[PBEsol] HfAuAl in Amm2 (remark: doubtful: it relaxed to a cell whose proportions differ from the given one's by over 8%): calculated band gap = 0.0 eV
[r2SCAN+rVV10] Rb4HClBr2 in P2/m: average volume per atom = 36 A^3/atom
[r²SCAN] CuHfAs2 in R-3m: lowest zone-centre optic mode frequency (negative when imaginary) = 14.60 cm^-1
[r2SCAN+D3(BJ)] Cs2La2SSe3 in P3m1, under biaxial strain of +1.5% in the (0001) plane (remark: without LO-TO splitting): highest-frequency Γ mode without LO–TO splitting = 229 cm^-1
[rev-vdW-DF2] W2TiC2Si in Amm2: calculated band gap = 0.0 eV
[GFN1-xTB (tight binding)] 2H-tungsten disulfide (remark: doubtful: it relaxed to a cell whose proportions differ from the given one's by over 8%): average volume per atom = 17 A^3/atom; vs lab value: volume 17.68 Å³/atom (diffraction)
[PET-OMat-S (machine-learned potential)] aluminum tantalate in P2/c: average volume per atom = 10 A^3/atom; vs lab value: AlTaO4 (C2/m): volume 11.73 Å³/atom (diffraction)
[HSE06] Hf4GeC2S in P-6m2: density of states within about 0.2 eV of the Fermi energy = 0.274 states/eV per atom
[GW (G0W0@PBEsol)] SrCaZrPbO6 in R3, -1.6% uniaxial strain along [1-100]: calculated minimum direct energy gap = 3.757 eV
[r2SCAN+rVV10] ZrTi2Te6 in P-31m: lowest zone-centre optic mode frequency (negative when imaginary) = 73.60 cm^-1
[HSE06] Y2ScInN4 in Pmm2, -1.2% strain applied along the [001] axis: calculated minimum direct energy gap = 1.831 eV
[DD-RSH-CAM] 3R-MoSSe in R3m, at 2 GPa: calculated minimum direct energy gap = 2.036 eV
[GW (G0W0@r2SCAN)] NaH4WNS4 in I-4: calculated minimum direct energy gap = 3.686 eV
[SOGGA11] Sr6Pb2SO in Fm-3m: hole effective mass (harmonic mean over directions) = 0.089 m₀, modulus of rigidity (Hill average) = 24.00 GPa, Young's modulus E in the Hill approximation = 56.30 GPa, highest Gamma-point phonon wavenumber of the calculated cell = 264.3 cm^-1, polycrystalline Poisson's ratio ν (Hill average) = 0.173, longitudinal wave velocity of the polycrystalline aggregate = 3.545 km/s
[TM] Y3Al2InN6 in C2/m: enthalpy of formation = -1.1 eV/atom
[r²SCAN] ZnHg3S3Se in R3m: lowest zone-centre optic mode frequency (negative when imaginary) = 15.54 cm^-1
[SCAN] Mo3Rh2Co in P-6m2: calculated band gap = 0.0 eV
[HISS+SOC] Ga5Al2PAs6 in R3m: calculated band gap = 2.1 eV
[r²SCAN] TiVC in Cmmm: calculated band gap = 0.0 eV
[PBEsol] BeCdSi2P4 in I-4, constrained to the BeZnSi2P4 lattice: calculated minimum direct energy gap = 1.239 eV
[mBEEF] BaZn in Pm-3m: average volume per atom = 36 A^3/atom
[MACE-MPA-0 (machine-learned potential)] aluminum niobate in I41md, sheared by +2.25% between the [001] and [100] axes (remark: without LO-TO splitting): highest-frequency Γ mode without LO–TO splitting = 809 cm^-1
[PBEsol] InCu2PSe4 in I-42m: enthalpy of formation = -0.1 eV/atom
[r²SCAN] Ba2SrPbTe4 in P2/m: static dielectric constant ε0 = 21